First-principles data

Pb2HfTiO6 in Amm2 by AM05 (remark: doubtful) -> electron effective mass m* 1.03 mₑ
GaSb₃Se₂Te₄ in Cm by PET-MAD-S 1.6 (machine-learned potential) -> average volume per atom 30.8 Å³ per atom
LuO₈Ta₂Y in C2 by SevenNet-l3i5 (machine-learned potential) -> average volume per atom 12.3 Å³ per atom
MnFe6Co in P4/mmm, -1% biaxial strain in the (001) plane by DFT (PBEsol) -> DOS within ~0.2 eV of E_F 0.929 states/eV per atom, spin polarization around the Fermi energy 28.07 %, max. atomic spin moment m_s 2.268 μ_B
AlO₄ScZn in R3m, (0001) biaxial strain, ε = +2% by DFT (PBEsol) -> out-of-plane strain normal to (0001) -1.741 %
BiCo₄Ga in P6̄m2 by DFT (PBE) -> average volume per atom 13.7 Å³ per atom
FeMnPd₂ in Pmmm, in the MnFeNi₂ lattice by PW91 -> DOS within ~0.2 eV of E_F 0.753 states/eV per atom, mean Fermi speed 3.616 10⁵ m/s, spin polarization around the Fermi energy -45.90 %, max. atomic spin moment m_s 3.502 μ_B
AgB₄Rh₃ in Pmm2, +0.5% [001] uniaxial strain by DFT (PBE) -> a-axis lattice constant 3.593 Å, unit-cell parameter b 3.759 Å, lattice constant c 6.340 Å, crystal density 8.917 g/cm³, mean NN distance 2.070 Å, smallest first-neighbour distance of silver 2.365 Å
CrMoSn₄ in P6₂22 by DFT (PBE) -> heat of formation 0.08 eV/atom
LaO₆Sc₂Y in P3̄m1 by LAK -> m_h* (harmonic average over directions) 1.689 mₑ
alpha-Cl₂Mg in R3̄m by PET-OMAD-S+D3(BJ) (machine-learned potential) -> elastic stiffness constant C44 5.35 GPa, Poisson's ratio (Hill) 0.283
BaO₆SrTi₂ in P4/mmm, +2.4% [100] uniaxial strain by hybrid DFT (HSE06) -> computed E_gap 3.11 eV; vs experiment: BaO6SrTi2 (alloy, Pm-3m): band gap 3.46 eV (film, optical absorption edge)
CLi in Immm, (010) biaxial strain, ε = +3% by DFT (PBEsol) -> a-axis lattice constant 3.680 Å, unit-cell parameter b 4.788 Å, lattice constant c 5.466 Å, crystal density 1.307 g/cm³, mean NN distance 1.727 Å, smallest first-neighbour distance of carbon 1.259 Å; vs experiment: CLi (Immm): a = 3.652, b = 4.831, c = 5.434 Å (diffraction, on the paper's own axes); unstrained CLi (orthorhombic, Immm): density 1.31 g/cm³ (X-ray)
AsKOSi in R3m by LAK -> computed minimum direct band gap 0.871 eV
HfNaSeTe in R3m, at 8 GPa by DFT (PBEsol) -> a-axis lattice constant 3.713 Å, lattice constant c 21.38 Å, crystal density 7.962 g/cm³, mean NN distance 2.711 Å
NbZrTiO6 in P3m1 by DFT (PBE) -> net spin moment 0.11 μB per atom